Computed values

Nb4W2Mo3 [P-3m1], (11-20) surface, 6.8 Å film by HSE06 -> electron work function 4.73 eV
(010)-oriented SnMg3SrN4 surface [Cm], 3.4 Å film by PET-OMAD-S (machine-learned potential) -> γ_surf 1.30 J m⁻²
SnLa2MgO6 [R-3], Ba atom occupying a La lattice site (BaLa), 1 in 6 by PBEsol -> substitution energy E_sub 3.70 eV
scheelite-type VLuO4 [I41/a] by HISS -> calculated largest gap near E_F 5.168 eV, calculated HOMO-LUMO energy gap ΔE_HL 5.168 eV; vs experimental value: VLuO4 (I41/amd): band gap 3.79 eV (normal-incidence reflectance maximum)
(010)-oriented CuGe2P3 surface [Cc], 17.0 Å film by r2SCAN -> γ_surf 0.91 J m⁻²
hexagonal Gd2O2S [P-3m1], (11-20) surface, 5.7 Å film by PBEsol+SOC -> γ_surf 1.23 J m⁻²
V3WRu2, (010) film, about 13 Å thick ({110} on the underlying cubic axes), with Co for the outermost Ru by HSEsol -> DOS near E_F (about ±0.2 eV) 0.374 states/eV per atom
Sn2AgYS4 [P2/m] by MACE-MPA-0 (machine-learned potential) -> Hill shear modulus 20.15 GPa, VRH-averaged elastic modulus E 54.45 GPa, Poisson's ratio from the Hill-averaged bulk and shear moduli 0.351, polycrystalline longitudinal sound velocity 4.201 km/s, S-wave velocity of the polycrystalline material 2.014 km/s, Debye temperature from elastic constants 235.4 K